Computed values

We ran HSE06+D3 on ZnIn2Se4 (P21/m) and found that its mean atomic volume is 25 Å³ per atom. When ZnIn2Se4 (I-4) is measured, the volume is 26.60 Å³/atom (diffraction).
When MoReO4F2 (P4/mmm) is calculated with r2SCAN+rVV10, the mean atomic volume is 14 Å³ per atom.
When cubic Nb6RhAu (Pm-3, no. 200) is calculated with r2SCAN, the mean atomic volume is 17 Å³ per atom.
When trigonal Tl2CdO2 (P-3m1, no. 164) is calculated with HSE06, the mean atomic volume is 19 Å³ per atom.
When tetragonal KBe2Sb2 (I4/mmm, no. 139) is calculated with r2SCAN, the mean atomic volume is 24 Å³ per atom.
We ran r2SCAN on KAl(CN2)2 (I4/mcm) and found that its mean atomic volume is 15 Å³ per atom.
We ran r2SCAN+rVV10 on orthorhombic Lu2NiSn6 (Cmmm, no. 65) and found that its mean atomic volume is 23 Å³ per atom. In the lab, Lu2NiSn6 (Cmmm) shows a volume of 23.24 Å³/atom (diffraction).
We ran HSE06 on TlAlF4 (C2/c) and found that its mean atomic volume is 14 Å³ per atom. Measurements on TlAlF4 (P4/mmm) find a volume of 13.87 Å³/atom (diffraction).
When tetragonal Na2SrGeO4 (I-42m, no. 121) is calculated with r2SCAN, the mean atomic volume is 14 Å³ per atom.
When rhombohedral Li6Zn5Si2 (R3m, no. 160) is calculated with r2SCAN+rVV10, the mean atomic volume is 13 Å³ per atom.
We ran r2SCAN on trigonal LiCuMgS2 (P3m1, no. 156) and found that its mean atomic volume is 17 Å³ per atom.
When orthorhombic LuNiSn4 (Cmcm, no. 63) is calculated with PBEsol, the mean atomic volume is 22 Å³ per atom.
We ran r2SCAN on cubic Ca3Cu4Cd4 (I-43m, no. 217) and found that its mean atomic volume is 22 Å³ per atom.
When rhombohedral MgSiF6 (magnesium hexafluorosilicate) (R-3, no. 148) is calculated with r2SCAN+rVV10, the mean atomic volume is 11 Å³ per atom.
When MoAs2Te2 (P3m1) is calculated with r2SCAN+D4, the mean atomic volume is 26 Å³ per atom.
We ran LDA on monoclinic LiTaNbS4 (P2/m, no. 10) and found that its mean atomic volume is 17 Å³ per atom.